DFT results

r2SCAN run on TiCaN2 [P4/nmm, tetragonal] finished: V/N = 13 Å³ per atom; vs measured: TiCaN2 (Pmmn): volume 13.41 Å³/atom (293 K, diffraction)
r2SCAN+rVV10 run on molybdenum trioxide [Pm, monoclinic] finished: V/N = 13 Å³ per atom; vs measured: MoO3 (Pnma): volume 12.69 Å³/atom (diffraction)
r2SCAN+rVV10 run on Ra2AsCl [R-3m, rhombohedral] finished: V/N = 39 Å³ per atom
r2SCAN+rVV10 run on Sr3SnS4 [R3m] finished: V/N = 27 Å³ per atom